HgLi2SiTe4 [I-42m, tetragonal]
functional: PBE+D3
volume per atom: 29.8 Å³ per atom

SnPbBa2O6 [P4/mmm, tetragonal], biaxially strained by +0.5% in the (001) plane
functional: r2SCAN
strain perpendicular to the (001) plane: -0.280 %

Sn2InCuAg4 [Pm, monoclinic], biaxially strained by -3% in the (010) plane
functional: PBEsol
remark: doubtful
energy difference ΔE with respect to the unstrained lattice: 9.991 meV/atom

Pb3Ge5 [P3m1, trigonal]
functional: PBEsol
a: 3.951 Å
lattice parameter c: 16.68 Å
ρ: 7.255 g/cc
average nearest-neighbor distance: 2.571 Å

tetragonal double perovskite WCdSr2O6, under an applied pressure of 10 GPa
functional: HSE06@PBE
theoretical energy band gap: 4.86 eV

HfZrGeSnO8 [I-4, tetragonal]
functional: SevenNet-0+D3(BJ) (machine-learned potential)
remark: doubtful: the cell is unstable against strain in DFT
elastic constant C11: 173.0 GPa
elastic constant C12: 359.9 GPa
elastic constant C13: 126.6 GPa
elastic constant C33: 306.1 GPa
elastic constant C44: 17.71 GPa

Ag2KPS4 [I-42m, tetragonal], under an applied pressure of 2 GPa
functional: PBEsol
relative volume variation: -4.576 %

NiCoB [Ima2, orthorhombic], biaxially strained by -1.6% in the (001) plane
functional: PET-OMat-S (machine-learned potential)
energy difference ΔE with respect to the unstrained lattice: 5.405 meV/atom
⟨σ∥⟩ (tension positive): -6.326 GPa

CoPt [P63/mmc], spins alternating (10-10) planes
functional: TPSS
magnetic moment: 0.00 μ_B/atom
measured: CoPt (P4/mmm): net moment 1.2 μB/atom

GeRuSe4 [Cmmm, orthorhombic], under an applied pressure of 2 GPa
functional: PBE
N(E) within ~0.2 eV of EF: 0.790 states/eV per atom

ordered Cd0.2Hg0.8Te [I-4m2, tetragonal], biaxially strained by +1.5% in the (100) plane
functional: PBE
volume per atom: 37.4 Å³ per atom

ordered AlSb0.75P0.25 [P-43m, cubic], cell parameters taken from Ga4Sb3P
functional: r2SCAN
Voigt–Reuss–Hill shear modulus: 35.64 GPa
VRH-averaged elastic modulus E: 90.90 GPa
elastic constant C11: 100.6 GPa
elastic constant C12: 50.83 GPa
elastic constant C44: 45.37 GPa

SnSSe [P-3m1, trigonal]
functional: HSE06
theoretical lowest direct band-gap energy E_dir: 1.745 eV

rutile TaO2, biaxially strained by +1% in the (001) plane
functional: LDA
N(E) within ~0.2 eV of EF: 0.373 states/eV per atom

rock salt InN [Fm-3m, cubic]
functional: MACE-MPA-0 (machine-learned potential)
volume per atom: 12.9 Å³ per atom
measured: InN (P63mc): volume 15.39 Å³/atom (diffraction)

ordered InSe0.5S0.5 [P-6m2, hexagonal]
functional: GW (G0W0 from PBE)
theoretical energy band gap: 1.19 eV

AlGa2In2P5 [Cm, monoclinic]
functional: PBEsol
reciprocal of the direction-averaged inverse hole effective mass: 0.217 m_0

MgCdW2O8 [P2], on the lattice of MgZnW2O8
functional: PBE
theoretical energy band gap: 3.14 eV

Pb2ZrHfO6 [Pmm2]
functional: PBE
distance from O to its farthest first-shell neighbor: 2.114 Å

LiScFe2O4 [P4/mmm]
functional: PBE
a: 3.759 Å
lattice parameter c: 5.793 Å
ρ: 4.616 g/cc
average nearest-neighbor distance: 2.004 Å

TiSr2N2Br2 [I4/mmm, tetragonal], under an applied pressure of 10 GPa
functional: HSE06
theoretical lowest direct band-gap energy E_dir: 1.351 eV

MoVC2 [P4/mmm, tetragonal]
functional: r2SCAN
volume per atom: 9.7 Å³ per atom

Bi2RuFeO6 [R3], +1.6% uniaxial strain along [0001], other dimensions held
functional: PBE
remark: doubtful
magnetic moment: 0.48 μ_B/atom

Hg2Cd2S3Se [P3m1, trigonal]
functional: LDA
min. optical phonon freq. at Γ (imag. as negative): 16.73 1/cm

MnLaC2 [P4_1, tetragonal]
functional: PBE
E_f: -0.17 eV per atom

Li2H6SeSO10 [P1, triclinic], biaxially strained by -0.8% in the (010) plane
functional: MACE-MPA-0 (machine-learned potential)
energy difference ΔE with respect to the unstrained lattice: 0.225 meV/atom
⟨σ∥⟩ (tension positive): -0.417 GPa

LaYO3 [P3m1], +3% uniaxial strain along [11-20], other dimensions held
functional: PBEsol
low-frequency dielectric constant: 25.2
measured: LaYO3 (Pnma): static permittivity 29 (film, La2O3 and Y2O3 combined 1:1)

ReSnSe4 [P2/m, monoclinic], under an applied pressure of 0.5 GPa
functional: r²SCAN+rVV10
magnetic moment: 0.11 μ_B/atom

ZnNi2La [P6_3/mmc, hexagonal]
functional: PBEsol
volume per atom: 15.7 Å³ per atom

ordered Mg0.5Zn0.5O [R-3m, rhombohedral]
functional: SCAN
theoretical energy band gap: 3.02 eV
measured: Mg0.5Zn0.5O (alloy, P63mc): band gap 4.5 eV (film)

Sn3Cu2Ni6Pd [P-3m1, trigonal], under an applied pressure of 6 GPa
functional: WC
N(E) within ~0.4 eV of EF: 0.538 states/eV per atom

Hf2PbSnO6 [Amm2, orthorhombic], (010) in-plane biaxial strain of +2%, no out-of-plane cell relaxation
functional: r2SCAN
conduction-band effective mass: 0.37 m_0